hexagonal NaPSr (P-62m, No. 189), (0001) plane strained biaxially by +1% by GLLB-SC → theoretical minimum direct energy gap 2.956 eV
hexagonal BGaN₂ (P-62m, No. 189), P = 2 GPa by vdW-DF → effective mass of electrons 0.35 m0
theta-TaN (P-6m2), -1% biaxial strain in the (0001) plane by LAK → theoretical electronic band gap 0.00 eV; vs observed: unstrained TaN (ε, hexagonal B35): band gap = 0 eV (a metal, no gap)
ReRu4Ir3 (P3m1), -2% biaxial strain in the (11-20) plane by DFT (PBEsol) → length of lattice vector a 2.682 angstrom, unit-cell parameter c 16.93 angstrom, calculated density 18.06 g/cc, average nearest-neighbor distance ⟨d_NN⟩ 2.600 angstrom, shortest Ru–neighbor distance in the first coordination shell 2.552 angstrom, maximum first-shell bond length around ruthenium 2.753 angstrom
rhombohedral C₅TaTi₄ (R-3m, No. 166) by DFT (PBEsol) → electronic DOS in a window of about ±0.2 eV centered on the Fermi energy 0.228 states/eV per atom
rock-salt AgF (Fm-3m), -1% biaxial strain in the (110) plane by AM05 → cell volume per atom 14.9 Å^3/atom; vs observed: unstrained AgF (Fm-3m): volume = 14.89 Å³/atom (diffraction)
monoclinic Ga₆SSe₅ (Cm, No. 8) by HSE06@PBE → theoretical electronic band gap 1.83 eV
tetragonal CoSi₂W (P4/mmm, No. 123) by DFT (PBE) → cell volume per atom 12.7 Å^3/atom
monoclinic HfO₈Ti₂V (Pm, No. 6) by hybrid DFT (HSE06) → net magnetic moment μ 0.08 μB per atom
C49 titanium disilicide by DFT (PBE) → cell volume per atom 14.3 Å^3/atom; vs observed: TiSi2 (Fddd): volume = 14.14 Å³/atom (diffraction)
trigonal Ga₂NP (P3m1, No. 156), (0001) plane strained biaxially by -3% by DFT (PBE) → strain along the (0001) plane normal 1.432 %
tetragonal Ba₂MnSb₄Ti (I-4m2, No. 119) by DFT (r2SCAN) (remark: doubtful) → electronic DOS in a window of about ±0.2 eV centered on the Fermi energy 0.458 states/eV per atom, spin polarization ratio near the Fermi energy -85.06 %, largest single-site spin moment (m_max) 3.987 μB
orthorhombic IrPtW₂ (Pmm2, No. 25), uniaxial [010] strain of +3% by DFT (PBEsol) → electronic DOS in a window of about ±0.2 eV centered on the Fermi energy 0.503 states/eV per atom, mean magnitude of the group velocity on the Fermi surface 5.323 10⁵ m/s, strain energy 22.86 meV atom⁻¹, stress along the uniaxial loading direction (positive for tension) 16.26 GPa
hexagonal AlAs (aluminum arsenide) (P6₃mc, No. 186), fixed AlP cell by GW (G₀W₀@PBE) → theoretical minimum direct energy gap 3.014 eV; vs observed: unstrained AlAs (phase not stated): smallest direct gap = 3.05 eV (4 K)
tetragonal AlNbO₄ (aluminum niobate) (P-4m2, No. 115), P = 5 GPa by DFT (PBE) → theoretical minimum direct energy gap 2.257 eV
tetragonal CGeSi₂ (P-4m2, No. 115), (001) plane strained biaxially by +1% by DFT (PBE) → electronic DOS in a window of about ±0.2 eV centered on the Fermi energy 0.176 states/eV per atom, strain energy 1.338 meV atom⁻¹, mean in-plane stress σ_∥ (positive = tensile) 1.516 GPa
tetragonal BiHf₂KS₆ (P4/mmm, No. 123) by DFT (PBE) (remark: doubtful: the gap is so narrow that the bands may be inverted) → effective mass of electrons 0.30 m0
orthorhombic Hf₂NbO₈Zr (Cmmm, No. 65) by MACE-MPA-0 (machine-learned potential) → Voigt–Reuss–Hill shear modulus 84.36 GPa, VRH Young's modulus 222.4 GPa, polycrystalline Poisson's ratio ν (Hill average) 0.318, v_L (polycrystal) 6.612 km s⁻¹, transverse sound velocity v_t of the polycrystalline aggregate 3.415 km s⁻¹, Debye temperature Θ_D from the average sound velocity 486.6 K
cubic MoNb (Pm-3m, No. 221) by PET-MAD-S 1.6 (machine-learned potential) (remark: without LO-TO splitting) → highest optical phonon frequency at Γ 205 cm-1
trigonal HfSSe₃Sn (P3m1, No. 156) by PBE+D3(BJ) → E_f -0.89 eV atom⁻¹
Ge5Si3 (R3m), +2.25% uniaxial strain along [0001] by DFT (PBEsol) → length of lattice vector a 3.926 angstrom, unit-cell parameter c 39.43 angstrom, calculated density 4.234 g/cc, average nearest-neighbor distance ⟨d_NN⟩ 2.415 angstrom, shortest Si–neighbor distance in the first coordination shell 2.411 angstrom, maximum first-shell bond length around silicon 2.434 angstrom
monoclinic NbO₁₂Ti₅ (C2/m, No. 12), (001) plane strained biaxially by -1.6% by GFN1-xTB (tight binding) → strain energy 4.417 meV atom⁻¹, mean in-plane stress σ_∥ (positive = tensile) -4.785 GPa
NbPdSe₆Ta, nanosheet by DFT (PBE) → average nearest-neighbor distance ⟨d_NN⟩ 2.547 angstrom, thickness t measured between outermost atomic centres 3.922 angstrom, length of lattice vector a 3.399 angstrom, b 19.07 angstrom, mean Se-site bond distance (CN = 3) 2.612 angstrom
Au (gold) by DFT (r2SCAN) → electronic DOS in a window of about ±0.2 eV centered on the Fermi energy 0.273 states/eV per atom, mean magnitude of the group velocity on the Fermi surface 14.19 10⁵ m/s